DFT results

compound  symmetry  theory  V/N [Å^3/atom]  observed
half-Heusler TiRhSb  F4̄3m  r2SCAN+rVV10  18.8  -
NH₃OF₄  R3m  r2SCAN+rVV10  12.3  -
K2MoSe4  Pnma  r2SCAN+rVV10  30.4  -
Hg₂Nb₂O₇  I4₁md  DFT (r2SCAN)  13.2  -
InHfNbN₄  Ima2  DFT (r2SCAN)  13.2  -
ZnP2S4  Cc  DFT (r2SCAN)  22.8  -
Ba₂NbO₃N  Imm2  DFT (r2SCAN)  16.6  -
Li₂BaSnS₄  I4̄2m  r2SCAN+rVV10  23.6  -
LuIr₂BeB  I4mm  DFT (r2SCAN)  13.8  -
C₄H₄O₂N₄  Fmmm  HSE06+D3  9.3  -
TiTaS₂  P6̄m2  DFT (r2SCAN)  15.1  -
SrTl₂Pb  P4/mmm  DFT (r2SCAN)  30.7  -
NdOBr  P4/nmm  r2SCAN+D4  20.9  volume = 20.49 Å³/atom (diffraction)
Li2GeN2  I-42d  DFT (r2SCAN)  10.0  -
AuSbBr₄  C2  DFT (r2SCAN)  35.6  -
LiSbO₃  Pnna  DFT (r2SCAN)  10.8  volume = 10.78 Å³/atom (diffraction)